DFT results

We ran LDA on NaLiSi4N6 in Cm and found that its electron effective mass m* is 0.49 m₀.
When CaZn2P2 (P-3m1) is measured, the ionisation energy is 5 eV (powder, photoelectron yield spectroscopy). We ran HSE06 on the (11-20) surface of calcium zinc phosphide (CaZn2P2) in P-3m1 (8.0 Å slab) and found that its ionization energy is 4.56 eV.
We ran r2SCAN on a (001)-oriented film of CaAg intermetallic (thickness t ≈ 14 Å) and found that its calculated energy band gap is 0.00 eV.
We ran PBEsol on calcium hafnium zirconium telluride (Ca2HfZrTe6) in P21/c and found that its mixing energy relative to CaHfTe3 and CaZrTe3 in the Pnma structure is -0.232 meV per atom.